DFT results

We ran HSE06+BSE on tetragonal NaCsPo (P4/nmm, tetragonal) and found that its median ħω of optical transitions is 3.782 eV. We ran PBEsol on weberite-type TaLa3O7 and found that its volume is 15 Å3/atom. When orthorhombic TlMoOF2 (Imma, orthorhombic) (ordered Imma structure) is calculated with PET-OMat-S (machine-learned potential) (remark: doubtful: it relaxed to a cell whose proportions differ from the given one's by over 8%), the volume is 16 Å3/atom. We ran sX-LDA on ZnGeP2 (Aem2) and found that its lowest photon energy hν with α ≥ 10 μm⁻¹ is 2.265 eV, its spectral reflectance at 589 nm is 35.08 %, its 589 nm refractive index is 3.865, its imaginary part of the refractive index at 589 nm is 0.383, its 193 nm refractive index is 1.788 and its imaginary part of the refractive index at 193 nm is 2.638. In experiments on ZnGeP2 (chalcopyrite, I-42d), the refractive index is 3.09. When Nb2PtCo3 (R-3m) is calculated with PBEsol, the calculated electronic band gap is 0.0 eV. We ran r2SCAN on monoclinic ScNa2SbSe4 (P2/m, monoclinic) and found that its incompressibility is 44 GPa. When tetragonal LiNi2Co (P4/mmm, tetragonal) is calculated with PBEsol, the net spin moment is 0.6 μB/atom. We ran r2SCAN+D3(BJ) on monoclinic TiPt3TeSe7 (Cm, monoclinic) (+1.6% (001) biaxial strain) and found that its unit cell dimension a is 11.80 Å, its cell length b is 7.508 Å, its lattice constant c is 8.375 Å, its crystal density is 7.867 g/cm3, its average nearest-neighbor distance ⟨d_NN⟩ is 2.499 Å and its d_min(Te–first shell) is 2.647 Å. When orthorhombic CrTiHf2N4 (Imma, orthorhombic) (ordering with Imma symmetry, 62% of pairs unlike) is calculated with r2SCAN, the formation energy from the elements is -1.6 eV/atom. When cubic iron (Fm-3m, cubic) (parallel spins) is calculated with PBEsol, the unit cell dimension a is 3.402 Å, the crystal density is 9.417 g/cm3 and the average nearest-neighbor distance ⟨d_NN⟩ is 2.406 Å. When Fe (Fm-3m) is measured, a = 3.577 Å (nanostructure). When Fe (α, Im-3m) is measured, the density is 7.87 g/cm³. When Au2SnSb (P4/mmm) (-1.6% uniaxial strain along [110]) is calculated with r2SCAN, the density of electronic states g(E) within roughly 0.2 eV on either side of the Fermi level is 0.422 states/eV per atom, the average v_F is 12.05 10⁵ m/s, the ΔE vs. the undeformed cell is 3.290 meV per atom and the uniaxial stress (tension positive) is -2.970 GPa. We ran EAM (force field) on orthorhombic Ni5PdCo6 (Immm, orthorhombic) and found that its incompressibility is 176 GPa. When hexagonal nickel carbide (P6_322, hexagonal) (+0.75% (10-10) biaxial strain) is calculated with HSE06, the density of electronic states g(E) within roughly 0.2 eV on either side of the Fermi level is 0.383 states/eV per atom, the ΔE vs. the undeformed cell is 0.938 meV per atom and the average of the two in-plane principal stresses (tension taken as positive) is 2.205 GPa. When IrSn2 (Fm-3m) (+1.5% biaxial strain in the (110) plane) is calculated with PBEsol, the calculated electronic band gap is 0.0 eV. When unstrained IrSn2 (Fm-3m) is measured, the band gap is 0 eV (a metal, no gap). We ran PBEsol on LaFe3O4 (Pm-3n) and found that its net spin moment is 0.9 μB/atom. We ran rev-vdW-DF2 on monoclinic PtTiZr2Se8 (P2/m, monoclinic) (external pressure of 4 GPa) and found that its density of electronic states g(E) within roughly 0.4 eV on either side of the Fermi level is 0.286 states/eV per atom.